{"formula": "platinum cobalt nickel boride (PtCoNi2B2)", "sg": "Fmm2", "case": "using the MnCoNi2B2 cell parameters", "xc": "DFT-PBE", "net spin moment [μB/atom]": 0.1}
{"formula": "Al2VO5", "sg": "I41/amd", "xc": "DFT-r2SCAN", "net spin moment [μB/atom]": 0.0}
{"formula": "Ca-Al-Mn-Bi compound CaAlMn2Bi4", "sg": "Pmm2", "xc": "DFT (LDA)", "net spin moment [μB/atom]": 0.0}
{"formula": "Fe-Co-Pd compound Fe2CoPd", "sg": "P4/mmm", "xc": "DFT-PBEsol", "net spin moment [μB/atom]": 1.9}
{"formula": "tungsten iron boride (W2FeB2)", "sg": "P4/mbm", "xc": "DFT-PBE", "net spin moment [μB/atom]": 0.3}
{"formula": "B20 MnSi", "case": "biaxially strained by +0.5% in the (001) plane", "xc": "DFT-PBEsol", "net spin moment [μB/atom]": 0.5, "measured": "unstrained MnSi (cubic B20, P213): saturation moment per atom = 0.2 μB (single crystal, SQUID magnetometry)"}
{"formula": "Ir-Rh-Co compound IrRhCo2", "sg": "R-3m", "case": "+0.75% shear deformation between [0001] and [1-100]", "xc": "vdW-DF2", "net spin moment [μB/atom]": 1.2}
{"formula": "Pd-Ni compound PdNi", "sg": "P-6m2", "case": "biaxially strained by +0.75% in the (10-10) plane", "xc": "DFT (LDA)", "net spin moment [μB/atom]": 0.5}
{"formula": "vanadium sulfide (VS2)", "case": "2D slab", "xc": "DFT-PBE", "net spin moment [μB/atom]": 0.2}
{"formula": "MnBiSbSe4", "case": "2D slab", "xc": "WC", "net spin moment [μB/atom]": 0.7}
{"formula": "barium iron tantalum oxide (Ba4FeTaO8)", "sg": "Cmmm", "xc": "PBE+U", "net spin moment [μB/atom]": 0.0}
{"formula": "Co", "sg": "Fm-3m", "xc": "vdW-DF", "net spin moment [μB/atom]": 1.7, "measured": "saturation moment per atom = 1.7 μB (close-packed cubic)"}